DFT results

According to PBEsol, the (110) surface of TiSnS4 (space group Imma) (5.0 Å film) has an electron affinity (EA) of 5.29 eV.
At the r2SCAN level, the Al$_{4}$Ba (100) surface (space group No. 139) (11.4 Å thick layer) (remark: doubtful) shows an electronic density of states near the Fermi level (within about 0.2 eV) of 0.391 states/eV per atom.
According to PBE+D3(BJ), N$_{\mathrm{Se}}$ (3-fold site) in laitakarite (Bi$_{4}$Se$_{3}$) (1 in every 12 substituted) has a lattice parameter along the a axis of 4.192 Å, a c of 40.05 Å, an average distance from the dopant site to its 3 nearest neighbors of 2.291 Å and a relative change in mean atomic volume of -2.449 %.
At the r2SCAN level, a sheet of Al3Ga5Te2Se2S4 shows an enthalpy of mixing from the two-dimensional end members Al$_{4}$TeSeS$_{2}$ and Ga$_{4}$TeSeS$_{2}$ of the same structure type of -3.520 meV/atom.
According to HSE06@PBE, a (001) slab of MoCaO$_{4}$ (around 8 angstroms thick, outermost oxygen swapped out for selenium) has an ionization energy of 6.19 eV.
At the PBE level, VNbO$_{5}$ (space group No. 31) shows a lowest Γ-point phonon frequency excluding acoustic modes (imaginary reported as negative) of 40.75 cm^-1.
At the HSE06@PBE level, ZrNa$_{2}$Se$_{3}$ (space group No. 2) shows a theoretical energy gap of 2.31 eV.
According to PBE, a sheet of Ga6Te2SeS3 has a highest Gamma-point phonon wavenumber of the calculated cell of 312.8 cm^-1.
According to PBE+D3(BJ), a sheet of B4N3P (space group R-3m) (2 layers) has a theoretical smallest direct gap of 3.114 eV.
At the LDA level, Hg$_{\mathrm{Li}}$ (site 1 of 2) in WSnLi$_{2}$O$_{6}$ (space group No. 146) (1 in every 8 substituted) (remark: doubtful: it includes the strain energy of another functional's geometry) shows a substitution energy E$_{sub}$ of 5.33 eV.
At the r2SCAN level, Mn$_{\mathrm{Mg}}$ in VMg$_{2}$Br$_{6}$ (space group No. 162) (1 in every 6 substituted) shows a total spin moment m$_{s}$ of the cell of 14 Bohr magnetons and a maximum local spin moment of 4.488 Bohr magnetons.
At the PET-OMAD-S (machine-learned potential) level, a 2D sheet of Sc$_{3}$BiSe$_{2}$Te$_{4}$ shows a formation energy per atom of -1.06 eV/atom.
According to r2SCAN, In2Ga4P2SbAs3 (space group P1) has a m$_{e}$* of 0.05 m_0.
At the LDA level, the SnSi$_{3}$ (11-20) surface (space group No. 160) (H-terminated 8.1 Å slab) shows a theoretical energy gap of 1.08 eV.
According to PBEsol, the CoSbO$_{4}$ (110) surface (space group No. 74) (4.2 Å thick layer) has an ionization energy of 5.71 eV.
At the PBEsol level, CsK3 (space group Fm-3m) shows a theoretical energy gap of 0.00 eV.
At the EAM (force field) level, Pd$_{3}$Co$_{2}$Fe (space group No. 8) shows a Hill-averaged shear modulus G$_{H}$ of 47.15 GPa, a polycrystalline Young's modulus (Hill) of 129.8 GPa, a highest Gamma-point phonon wavenumber of the calculated cell of 249.9 cm^-1, an energy of mixing ΔE$_{mix}$ (reference states: FeCo$_{5}$ and FePd$_{5}$, both in space group Cm) of 32.25 meV/atom, a Poisson's ratio ν$_{H}$ in the Hill approximation of 0.376 and a longitudinal wave speed c$_{L}$ in a polycrystal of 4.794 km s⁻¹.
At the PBE+D3(BJ) level, a 2D sheet of orthorhombic NiTa$_{2}$Se$_{5}$ (2 ML) shows an electronic density of states near the Fermi level (within about 0.2 eV) of 0.198 states/eV per atom.
At the HSE06 level, the Al$_{2}$NP (11-20) surface (space group No. 156) (7.0 Å thick layer) shows a theoretical smallest direct gap of 2.395 eV.
According to LDA (VWN), Fe$_{4}$CoMnO$_{8}$ (space group No. 216) has a total magnetic moment per atom of 0.86 Bohr magnetons per atom. In experiments on Co0.5Mn0.5Fe2O4 (Fd-3m), the saturation moment per atom is 0.53 μB (nanostructure, 4.2 K, VSM to 12 T).
At the PBEsol level, the CrB-type CaSi (100) surface (6.7 Å thick layer) shows a work function φ of 3.54 eV.
According to PBE+D3(BJ), a 2D sheet of ZnCdCl$_{4}$ (space group No. 10) (2 ML) has an electron affinity (EA) of 3.93 eV.
According to r2SCAN+D3(BJ), a 2D sheet of HgPbTe$_{2}$ (space group No. 160) (2 ML) (remark: doubtful) has an electron affinity (EA) of 4.74 eV.
According to PBEsol, the hexagonal ZnTe (11-20) surface (space group No. 186) (8.6 Å thick layer) has a theoretical smallest direct gap of 2.130 eV. When ZnTe (P63mc) is measured, the optical gap is 3.13 eV (nanostructure, 1.5 nm, (11-20) face, UV-Vis absorption).
According to PBEsol, the PtMnAs (110) surface (space group No. 216) (10.5 Å thick layer) has a work function φ of 4.66 eV.
According to PBEsol, SnCs$_{2}$GeCl$_{6}$ (space group No. 123) has a formation energy per atom of -1.43 eV/atom.
According to PBEsol, the (100) surface of MgZnO2 (space group Cmmm) (15.5 Å film) has a work function φ of 5.96 eV.
According to r2SCAN+D3(BJ), alpha-Ge$_{3}$N$_{4}$ (remark: doubtful: it includes the strain energy of another functional's geometry) has a formation energy per atom of -0.21 eV/atom. In experiments on Ge3N4 (phase not stated), the formation enthalpy is -61.9 kJ/mol (298 K).
According to r2SCAN, Hg$_{2}$PbSeTe$_{2}$ (space group No. 8) has a density ρ of 7.703 g/cc, an average nearest-neighbor distance ⟨d$_{NN}$⟩ of 2.778 Å, a lattice parameter along the a axis of 16.90 Å, a b of 4.529 Å, a c of 11.04 Å and an interaxial angle β in the conventional cell of 106.0 deg.
According to PET-MAD-S 1.6 (machine-learned potential), PbAlGeH (space group P3m1) has a mean atomic volume of 19.9 Å³ per atom.
At the PBE0@PBE level, a (11-20)-oriented surface of α-alane (AlH$_{3}$) (9.0 Å thick layer) shows a theoretical smallest direct gap of 4.078 eV. As measured, bulk AlH3 (R-3c) has an optical gap of 3.72 eV (powder, UV-vis diffuse reflectance absorption edge).
At the PBEsol level, monoclinic YLiO$_{2}$ shows a smallest interatomic separation of 1.894 Å.